{"formula": "La2TiTe4Se", "sg": "Pnma", "xc": "HSE06", "calculated direct band gap [eV]": 0.99, "calculated electronic band gap Eg with SOC included [eV]": 0.75}
{"formula": "SrHf(BO3)2", "sg": "R-3", "xc": "HSE06", "calculated direct band gap [eV]": 7.15, "mass per unit volume [g cm⁻³]": 5.22, "energy relative to competing phases [meV/atom]": -15}
{"formula": "Rb2TeCl2F4", "sg": "P-1", "xc": "HSE06", "calculated direct band gap [eV]": 5.24, "calculated electronic band gap Eg with SOC included [eV]": 5.07}
{"formula": "B2S3", "sg": "Cc", "xc": "HSE06", "calculated direct band gap [eV]": 3.30}
{"formula": "CuAmO2", "sg": "R-3m", "xc": "HSE06", "calculated direct band gap [eV]": 2.79, "calculated electronic band gap Eg with SOC included [eV]": 2.21}
{"formula": "TlZn2RhSe4", "sg": "P-3m1", "xc": "HSE06", "calculated direct band gap [eV]": 1.98, "calculated electronic band gap Eg with SOC included [eV]": 1.12, "mass per unit volume [g cm⁻³]": 6.77, "energy relative to competing phases [meV/atom]": 34}
{"formula": "CuVMo3S8", "sg": "R3m", "xc": "HSE06", "calculated direct band gap [eV]": 0.45}
{"formula": "Al3VO6", "sg": "P21/m", "xc": "r2SCAN+U", "calculated direct band gap [eV]": 1.71}
{"formula": "HgCd2ZnO4", "sg": "P1", "xc": "HSE06", "calculated direct band gap [eV]": 1.44, "calculated electronic band gap Eg with SOC included [eV]": 1.46}
{"formula": "BeAl2SnP4", "sg": "I-4", "xc": "HSE06", "calculated direct band gap [eV]": 2.16}
{"formula": "ScAl2SiSe4", "sg": "P-3m1", "xc": "HSE06", "calculated direct band gap [eV]": 1.68, "calculated electronic band gap Eg with SOC included [eV]": 1.39, "mass per unit volume [g cm⁻³]": 3.51, "energy relative to competing phases [meV/atom]": 40}
{"formula": "ordered Ge0.1Si0.9", "sg": "P-4", "xc": "HSE06", "calculated direct band gap [eV]": 1.22, "calculated electronic band gap Eg with SOC included [eV]": 1.08}
{"formula": "Rb2Ba3Si4Te4O24", "sg": "R-3", "xc": "HSE06", "calculated direct band gap [eV]": 5.43}
{"formula": "FeHfTe", "sg": "F-43m", "xc": "HSE06", "calculated direct band gap [eV]": 2.26, "calculated electronic band gap Eg with SOC included [eV]": 1.79}
{"formula": "HfAuIn", "sg": "F-43m", "xc": "HSE06", "calculated direct band gap [eV]": 1.18, "calculated electronic band gap Eg with SOC included [eV]": 0.52}
{"formula": "Cu4CdZnGe2O8", "sg": "P1", "xc": "HSE06", "calculated direct band gap [eV]": 1.48, "calculated electronic band gap Eg with SOC included [eV]": 1.13}
{"formula": "RbNaSnGeO5", "sg": "P21/c", "xc": "r2SCANh", "calculated direct band gap [eV]": 3.73, "calculated electronic band gap Eg with SOC included [eV]": 3.73, "mass per unit volume [g cm⁻³]": 4.23}
{"formula": "YBO3", "sg": "R-3c", "xc": "HSE06", "calculated direct band gap [eV]": 7.05}
{"formula": "(NH4)3Ti4O6F7", "sg": "C2", "xc": "HSE06", "calculated direct band gap [eV]": 4.28}
{"formula": "Nd3YSe6", "sg": "R3", "xc": "HSE06", "remark": "4f levels left out", "calculated direct band gap [eV]": 3.04, "calculated electronic band gap Eg with SOC included [eV]": 2.69}
{"formula": "Cr3Sn4Sb3O20", "sg": "Cmm2", "xc": "HSE06", "calculated direct band gap [eV]": 3.32}
{"formula": "NiZrTe2", "sg": "P3m1", "xc": "r²SCAN", "calculated direct band gap [eV]": 0.45}
{"formula": "LiMgCd3InO6", "sg": "C2", "xc": "HSE06", "calculated direct band gap [eV]": 2.53, "calculated electronic band gap Eg with SOC included [eV]": 2.30}
{"formula": "ordered Mg0.2Zn0.8O", "sg": "I-4", "xc": "HSE06", "calculated direct band gap [eV]": 2.95, "experimental value": "Mg0.2Zn0.8O (alloy, Fm-3m): smallest direct gap = 4.73 eV (film, abstract says band gap)"}
{"formula": "MgTe", "sg": "P42/mnm", "xc": "HSE06", "calculated direct band gap [eV]": 3.29, "calculated electronic band gap Eg with SOC included [eV]": 3.05, "experimental value": "MgTe (F-43m): band gap = 3.6 eV; MgTe (phase not stated): band gap = 3.49 eV"}
{"formula": "Ca6MnN5", "sg": "P63/mcm", "xc": "HSE06", "calculated direct band gap [eV]": 2.36}
{"formula": "Cr2ZrO8", "sg": "Pmn21", "xc": "HSE06", "calculated direct band gap [eV]": 3.70}
{"formula": "Ba2Sr2O(O2)3", "sg": "P4/mmm", "xc": "HSE06", "calculated direct band gap [eV]": 3.42}
{"formula": "SrMgZn3Se5", "sg": "P213", "xc": "HSE06", "calculated direct band gap [eV]": 2.70}
{"formula": "Sr3LuInO6", "sg": "R-3c", "xc": "HSE06", "calculated direct band gap [eV]": 5.01, "calculated electronic band gap Eg with SOC included [eV]": 4.77}
{"formula": "CuMg(SO4)F", "sg": "P-1", "xc": "HSE06", "calculated direct band gap [eV]": 4.22}
{"formula": "Be5Se3F10", "sg": "R-3", "xc": "HSE06", "calculated direct band gap [eV]": 3.59, "calculated electronic band gap Eg with SOC included [eV]": 3.48, "mass per unit volume [g cm⁻³]": 2.78, "energy relative to competing phases [meV/atom]": 23}